{"formula": "orthorhombic CsHoZnTe3", "sg": "Cmcm", "xc": "LAK", "V/N [A^3/atom]": 38, "experimental value": "volume = 35.31 Å³/atom (153 K, diffraction)"}
{"formula": "pyrite FeS2", "xc": "B3LYP", "V/N [A^3/atom]": 14, "experimental value": "volume = 13.24 Å³/atom (diffraction)"}
{"formula": "cubic ZnTe", "xc": "optB88-vdW", "remark": "without LO-TO splitting", "highest phonon wavenumber at q = 0 (without LO–TO splitting) [1/cm]": 170, "experimental value": "highest zone-centre phonon = 177 cm⁻¹ (zinc blende, single crystal, 300 K, off-resonance Raman)"}
{"formula": "monoclinic HfO2", "xc": "RPBE", "V/N [A^3/atom]": 12, "experimental value": "volume = 11.53 Å³/atom (diffraction)"}
{"formula": "trigonal Bi4GeTe7", "sg": "P-3m1", "xc": "r²SCANh", "lattice parameter a [Å]": 4.366, "c lattice constant [Å]": 25.223, "experimental value": "a = 4.352, c = 23.925 Å (hexagonal)"}
{"formula": "D022 NbAl3", "sg": "I4/mmm", "xc": "OFR2", "E_form [eV atom⁻¹]": -0.4}
{"formula": "C15 LaRh2", "xc": "r²SCAN+D4", "lattice parameter a [Å]": 7.624, "experimental value": "a = 7.64 Å (experimental value quoted from earlier work)"}
{"formula": "antifluorite Li2S", "sg": "Fm-3m", "xc": "revPBE+D3", "E_form [eV atom⁻¹]": -1.5, "experimental value": "formation enthalpy = -446.9 kJ/mol, or -1.544 eV/atom (cubic, 298 K)"}
{"formula": "rhombohedral V2O3", "xc": "RPBE", "E_form [eV atom⁻¹]": -2.1, "experimental value": "formation enthalpy = -1219 kJ/mol (298 K, Kubaschewski thermochemical tables)"}
{"formula": "EuGa2Se4", "sg": "Fddd", "xc": "DFT (r2SCAN)", "Eu spin moment [Bohr magnetons]": 6.89}
{"formula": "iodargyrite (AgI)", "case": "after r2SCAN+rVV10 structural relaxation", "xc": "CAM-B3LYP", "theoretical Eg [eV]": 5.1, "experimental value": "band gap = 2.8 eV (wurtzite, 300 K)"}
{"formula": "Y5Sn3", "sg": "P63/mcm", "xc": "BLYP", "E_form [eV atom⁻¹]": -0.7, "experimental value": "formation enthalpy = -582.4 kJ/mol, or -0.7545 eV/atom (calorimetry)"}